Simulation summary

PET-OMat-S+D3(BJ) (machine-learned potential) gives ScGa5InSb7 in R3m, No. 160 (on the lattice of InGa5AlSb7) (remark: without LO-TO splitting) a highest Γ-point phonon frequency of 258 1/cm.
DFT (r2SCAN) gives BaIrPdO6 in P312 (-1.6% biaxial strain in the (0001) plane) (remark: without LO-TO splitting) a highest Γ-point phonon frequency of 701 1/cm.
BLYP predicts that Zn2Ag2LaBa in P-3m1, No. 164 has a volume of 28.1 Å³ per atom.
rVV10 gives Sn3SSe3Te2 in P3m1, No. 156 (on the lattice of Zr3SSe3Te2) (remark: without LO-TO splitting) a highest Γ-point phonon frequency of 278 1/cm.
DFT (r2SCAN) predicts that CdZn3O2SeS in P1, No. 1 (remark: doubtful) has a one-third of the trace of the high-frequency dielectric tensor of 5.861 and a polarization-averaged long-wavelength refractive index of 2.421.
DFT (r2SCAN) predicts that shcherbinaite (vanadium(V) oxide) (+0.75% shear strain between [010] and [100]) (remark: doubtful: two programs disagree under PBEsol) has a shortest V–X distance (X in the first shell) of 1.573 angstrom.
WC gives In2Ni in Fm-3m, No. 225 (+2% biaxial strain in the (001) plane) a minimum optical phonon frequency ω_min at the Γ point (imaginary modes negative) of 132.8 1/cm.
DFT (r2SCAN) predicts that ScHfB4 in Immm has an electron-phonon interaction constant lambda of 0.238 and an electronic mean free path ℓ at room temperature of 20.77 nm.
r2SCAN+rVV10 predicts that Mo2O2Br7Cl in P1 has a heat of formation of -1.15 eV per atom.
hybrid DFT (HSE06) predicts that full-Heusler TiRh2Mn (on the lattice of MnRh2Ga) has a minimum optical phonon frequency ω_min at the Γ point (imaginary modes negative) of 210.3 1/cm.
r2SCAN+SOC gives Sn2Ir2Zn in P-3m1, No. 164 (on the lattice of MgIr2Sn2) an electronic density of states near the Fermi level (within about 0.2 eV) of 0.448 states/eV per atom.
hybrid DFT (HSE06) predicts that wolframite-type gallium tantalate (+1.2% biaxial strain in the (001) plane) (remark: without LO-TO splitting) has a highest Γ-point phonon frequency of 836 1/cm.
hybrid DFT (HSE06) predicts that Ti3WSi4 in Pmm2, No. 25 has a calculated energy band gap of 0.00 eV.
hybrid DFT (HSE06) gives Bi3RuCo5Mn3 in Imm2, No. 44 a magnetic moment per atom of 1.72 μB/atom.
SevenNet-0 (machine-learned potential) gives Y2Co2Ga in Immm a heat of formation of -0.41 eV per atom.
DFT (r2SCAN) predicts that Mg2Y2LuIn in P-3m1 (-1.5% biaxial strain in the (0001) plane) has a volume of 25.6 Å³ per atom.
DFT (PBEsol) gives TaNa3Se4 in I-42m, No. 121 a static dielectric constant ε0 of 6.7.
PET-OMat-S (machine-learned potential) predicts that AgCoEr in Imma, No. 74 has a G_VRH of 30.47 GPa, a Young's modulus (Voigt–Reuss–Hill average) of 82.15 GPa, a Voigt-Reuss-Hill Poisson ratio ν_VRH of 0.348, a vL (polycrystal) of 3.563 km s⁻¹, an aggregate shear-wave velocity VS of 1.719 km s⁻¹ and an elastic-constant Debye temperature TD of 219.8 K.
DFT (PBEsol) predicts that Au3Si in Cmmm, No. 65 has a volume of 16.7 Å³ per atom.
vdW-DF-cx gives NiV3Ta2 in R-3m, No. 166 an electronic density of states near the Fermi level (within about 0.2 eV) of 1.126 states/eV per atom.
DFT (r2SCAN) predicts that AgPtMg2 in P4/mmm, No. 123 has an electronic density of states near the Fermi level (within about 0.2 eV) of 0.333 states/eV per atom, an average Fermi velocity of 8.308 10⁵ m/s, a G_VRH of 30.97 GPa, a Young's modulus (Voigt–Reuss–Hill average) of 83.43 GPa, an elastic constant C11 of 116.5 GPa and an elastic constant C12 of 77.62 GPa.
LAK predicts that Li2Cs3Cl5 in Imm2, No. 44 (remark: doubtful: it includes the strain energy of another functional's geometry) has a heat of formation of -2.26 eV per atom.
DFT (LDA) predicts that La2Mg3Ba in P4/mmm, No. 123 has a volume of 31.3 Å³ per atom.
DFT (PBEsol) predicts that Zn5CdSe6 in P-4m2, No. 115 has a minimum optical phonon frequency ω_min at the Γ point (imaginary modes negative) of 37.84 1/cm, an average κL at room temperature of 8.223 W/(m·K), an in-plane (⊥ c) lattice thermal conductivity at room temperature of 9.141 W/(m·K), a κL,c(300 K) of 6.387 W/(m·K) and a mean phonon thermal conductivity κph at room temperature, excluding phonon-isotope scattering of 8.469 W/(m·K). When Zn5CdSe6 (alloy, F-43m) is measured, the thermal conductivity is 3.946 W/(m K) (295 K, photopyroelectric diffusivity and effusivity).
hybrid DFT (HSE06) gives Cr4MnCaSe8 in F-43m, No. 216 (-0.5% uniaxial strain along [111]) a magnetic moment per atom of 1.21 μB/atom.
Stillinger-Weber (force field) gives ZnHgSeS in Cc, No. 9 (+1.2% uniaxial strain along [010]) a volume of 24.0 Å³ per atom.
DFT (r2SCAN) gives PtAg9 in P4/mmm, No. 123 a calculated energy band gap of 0.00 eV.
hybrid DFT (HSE06) predicts that Ag3Pt5 in Cmmm, No. 65 has a calculated energy band gap of 0.00 eV.
DFT (r2SCAN) predicts that GaNi2Zr3 in P4/mmm, No. 123 has a ρ0λ along c of 20.98 10⁻¹⁶ Ω m².
hybrid DFT (HSE06) gives PtRuZrSc in F-43m, No. 216 (remark: without LO-TO splitting) a highest Γ-point phonon frequency of 249 1/cm.
WC gives Ni3Cu3Pt2 in Fmmm, No. 69 a magnetic moment per atom of 0.00 μB/atom.
DFT (PBEsol) predicts that Sn8Cu2CoIn in I4/mmm, No. 139 has a heat of formation of 0.03 eV per atom.